DFT results

Task: estimate the RPBE result for RuFeNiSi$_6$ (Imm2).
Answer: atomic volume 14 Å³/atom

When unstrained MoP (P-6m2) is measured, the volume is 14.35 Å³/atom (diffraction).
Q: What does PBE give for MoP (P$\bar{6}$m2) (biaxially strained by -1% in the (10$\bar{1}$0) plane)?
A: The atomic volume is 14 Å³/atom.

Q: What does HSE06@PBE give for Y$_3$In$_5$N$_8$ (Cmm2) (biaxially strained by -2.4% in the (001) plane)?
A: The calculated energy band gap is 2.4 eV.

As measured, BN (hexagonal (h-BN), P63/mmc) has a smallest direct gap of 6.4 eV (film, 300 K, photocurrent spectroscopy).
Task: estimate the vdW-DF-cx result for h-BN (biaxially strained by -2.4% in the (0001) plane).
Answer: calculated lowest direct band-gap energy E$_{dir}$ 3.386 eV

Task: estimate the r2SCAN result for WN (P6$_3$mc).
Answer: lowest zone-centre optic mode frequency (negative when imaginary) 88.91 cm^-1

Task: estimate the r2SCAN result for Au4Cu5Sn3 (P3m1).
Answer: density of electronic states g(E) within roughly 0.4 eV on either side of the Fermi level 0.239 states/eV per atom

Task: estimate the HSE06@PBE result for MgAl$_2$O$_4$ (R3m).
Answer: calculated energy band gap 6.2 eV

Q: What does HSE06@PBE give for InAl$_2$PAs$_2$ (I$\bar{4}$m2) (external pressure of 2 GPa)?
A: The calculated energy band gap is 2.0 eV.